Calculated properties

monoclinic TaPtSe4 (P2/m) by PBE+D3(BJ) -> lattice constant a 5.739 Å, lattice constant b 3.627 Å, lattice constant c 6.246 Å, density 8.837 g/cm³, mean distance to the nearest neighbour 2.556 Å, β of the conventional cell 90.52 °
trigonal TaWS3Se (P3m1), (0001) biaxial strain, ε = -1% by PBE+D3(BJ) -> density of states within about 0.2 eV of the Fermi level 0.434 states/eV per atom, energy relative to the unstrained cell 3.474 meV/atom, mean in-plane stress, positive in tension -2.800 GPa
NaHSn2O5 (Cm), on the lattice of NaHZr2O5 by DFT-PBE -> calculated band gap 0.26 eV
hexagonal MoNi2Cu (P-6m2) by DFT-r2SCAN -> calculated band gap 0.00 eV
trigonal Sn3S2Se (P-3m1), strained +1.8% in shear between [0001] and [1-100] by DFT-PBEsol -> energy relative to the unstrained cell 1.327 meV/atom, shear stress 0.966 GPa
hexagonal gallium nitride, constrained to the AlN lattice by B3LYP -> calculated band gap 4.14 eV [lab value: unstrained GaN (hexagonal, P63mc): band gap = 3.44 eV (298 K)]
monoclinic Cu4In3ScO8 (C2/m) by DFT-PBEsol -> formation energy -1.49 eV per atom
monoclinic IrPt3Si4 (Pm) by DFT-PBE -> calculated band gap 0.00 eV
hexagonal SnMgSSe (P-6m2), 4 GPa by rev-vdW-DF2 -> volume 22.3 Å³ per atom
MgCdS2 (P4/mmm) by DFT-PBEsol -> volume 18.7 Å³ per atom
tetragonal SnZnO2 (P4/nmm) by r2SCAN+D3(BJ) -> hole mass (harmonic mean over directions) 0.631 m_e
C54 titanium disilicide (Fddd), (001) biaxial strain, ε = +0.5% by DFT-r2SCAN -> calculated band gap 0.00 eV [lab value: unstrained TiSi2 (Fddd): band gap = 0 eV (a metal, no gap)]
frankdicksonite (barium fluoride) by PBE+D3 -> volume 20.2 Å³ per atom [lab value: volume = 19.86 Å³/atom (diffraction)]
monoclinic Ga2PAs (Cm), (001) biaxial strain, ε = +3% by DFT-PBE -> calculated smallest direct gap 0.357 eV [lab value: GaP0.5As0.5 (alloy, F-43m): smallest direct gap = 2.04 eV (polycrystal, 1e+17 carriers per cm³, 300 K, electroreflectance)]
trigonal Zn2SeTe (P3m1) by PBE+D3 -> mean electron effective mass 0.09 electron masses
orthorhombic HfTi3O8 (Cmmm), (001) biaxial strain, ε = +0.5% by DFT-PBEsol -> energy relative to the unstrained cell 0.509 meV/atom, mean in-plane stress, positive in tension 1.828 GPa
monoclinic KRbBi2F8 (P2/m) by WC (remark: doubtful) -> hole mass (harmonic mean over directions) 2.886 m_e
cubic VFeSb by HSE03 -> calculated smallest direct gap 1.821 eV
rhombohedral MgZn4S4Se (R3m), (10-10) biaxial strain, ε = -0.75% by DFT-PBEsol -> volume 20.3 Å³ per atom
trigonal CdHgTe2 (P3m1), 1 GPa by Stillinger-Weber (force field) -> lowest optical phonon at the zone centre (negative if imaginary) 45.46 cm⁻¹
monoclinic Ga4PAs3 (Cm) by GW (G0W0@PBE) -> calculated smallest direct gap 1.227 eV [lab value: Ga4PAs3 (alloy, F-43m): band gap = 1.72 eV (film, photoluminescence)]
orthorhombic Si3C2Ge (Imm2), (001) biaxial strain, ε = -1% by DFT-r2SCAN -> calculated band gap 0.00 eV
hexagonal La8MnGa3 (P63mc) by DFT-PBE -> volume 29.5 Å³ per atom
rhombohedral GaAl3O6 (R3), constrained to the ScAl3O6 lattice by DFT-PBEsol -> lowest optical phonon at the zone centre (negative if imaginary) 197.1 cm⁻¹, mean electronic relative permittivity 3.606, long-wavelength refractive index (mean over directions) 1.899, birefringence (extraordinary less ordinary index) -0.024